scandium tantalate (ScTaO$_4$) (space group #115) was studied in MACE-MPA-0 (machine-learned potential), where its average volume per atom equals 11 Å3/atom.
A 2D form of Zr$_2$Pt$_2$Te$_3$Se$_5$ was studied in PW91 (remark: doubtful), where its work function Φ equals 4.7 eV.
In$_2$SbAs (space group #115) was studied in hybrid DFT (HSE06), where its theoretical E$_g$ equals 0.0 eV. Experiment gives InAs0.50Sb0.50 (alloy, zinc blende, F-43m) a band gap of 0.11 eV (film, 5 K, magneto-infrared transmission).
Within DFT-PBEsol, Fe14CoNi (space group Cmmm) (-1% biaxial strain in the (001) plane) (remark: doubtful) is found to have an energy relative to the unstrained structure of 3.075 meV/atom.
LiAgF$_2$ (space group #122) was studied in DFT-PBE (remark: without LO-TO splitting), where its highest-frequency Γ mode without LO–TO splitting equals 455 cm⁻¹.
Ni$_2$GeSi (space group #31) (-2% axial strain in the [100] direction) was studied in DFT-PBE, where its near-Fermi-level density of states (DOS, window half-width ≈ 0.2 eV) equals 0.288 states/eV per atom, its energy relative to the unstrained structure equals 1.425 meV/atom and its uniaxial stress (+ tensile, − compressive) equals -1.222 GPa.
RuTaO$_4$ (space group #65) was studied in SevenNet-0 (machine-learned potential), where its compression modulus equals 238 GPa.
Within SevenNet-l3i5 (machine-learned potential), ZnLa$_2$TiO$_6$ (space group #148) is found to have an E$_f$ of -3.0 eV/atom.
Within DFT-PBEsol, Nb$_3$HfO$_8$ (space group #21) (keeping the Nb$_3$VO$_8$ lattice) is found to have a near-Fermi-level density of states (DOS, window half-width ≈ 0.4 eV) of 0.304 states/eV per atom.
KLaScTaO$_6$ (space group #99) was studied in DFT-PBEsol, where its average volume per atom equals 13 Å3/atom.
Within DFT-PBEsol, double perovskite strontium magnesium tungstate (space group #87) (biaxially strained by +2% in the (001) plane) is found to have an average volume per atom of 13 Å3/atom.
Within DFT-PBEsol, Cd3ZnS2Se2 (space group R3m) (-3% biaxial strain in the (11-20) plane) is found to have an a-axis length of 4.060 Å, a cell length c of 39.65 Å, a calculated density of 5.336 g/cm³, an average distance from each atom to its closest neighbor of 2.461 Å, a minimum first-shell coordination distance d$_{min}$ of Se of 2.575 Å and a largest Se–ligand distance in the first coordination shell of 2.591 Å.